Calculations on Be₁₂HgS₁₃ in #146 with HSE06 yield an energy of formation of -1.09 eV per atom.
With r2SCAN+rVV10, we obtain for Ge₂HfN₄ in #164 a density of 7.59 g/cm³, an energy above competing phases of 64 meV/atom and a cohesive energy of 5.59 eV/atom.
With r2SCAN+rVV10, from the optical spectrum, we obtain for Ir₃La₅Ni₂ in #71 (wavelength: 2000, thickness: 10) a plasma energy of the free electrons of 3.06 eV.
Calculations on α-As2Te3 in C2/m with r2SCAN+rVV10 yield a volume of 29.3 Å³ per atom. Measurements on it find a volume of 28.35 Å³/atom (300 K, diffraction).